Calculated properties

1. Sr4Cr3O10 in I4/mmm, -0.8% (001) biaxial strain: r2SCAN (remark: not the ground state) volume per atom 12 Å³ per atom
2. TiNb2WCo2 in I4mm, +3% biaxial strain in the (001) plane: HSE06 calculated energy band gap 0.0 eV
3. high-temperature hexagonal BaAl2O4, +2.4% [0001] uniaxial strain, lateral dimensions fixed: HSE06 calculated energy band gap 5.6 eV [experiment: unstrained BaAl2O4 (P63): band gap 5.8 eV (approximate)]
4. AlMo3 in Fm-3m: LDA volume per atom 15 Å³ per atom
5. TiFePb in Cmcm: PBEsol calculated energy band gap 0.0 eV
6. Cs2Pb2STe2 in C2/m: WC calculated energy band gap 1.0 eV
7. Sr4PbSnS6 in C2/m: r2SCAN enthalpy of formation -1.8 eV/atom
8. Cu2MnTiS4 in Fmm2: r2SCAN compression modulus 79 GPa
9. InGa2BP4 in Imm2: PET-OMAD-S (machine-learned potential) energy relative to the ordered Amm2 structure -23.20 meV atom⁻¹
10. MgAl2O4 in R3m, -3.6% [11-20] uniaxial strain: PET-OMat-S (machine-learned potential) volume per atom 10 Å³ per atom [experiment: unstrained MgAl2O4 (Fd-3m): volume 9.87 Å³/atom (diffraction)]
11. Cu2MgGeSe4 in I-4: PBEsol volume per atom 22 Å³ per atom
12. CaCuAs in I41md: r2SCAN lattice parameter a 4.115 angstrom, c-axis length 14.32 angstrom, density ρ 4.893 g/cc, avg. NN distance rNN 2.633 angstrom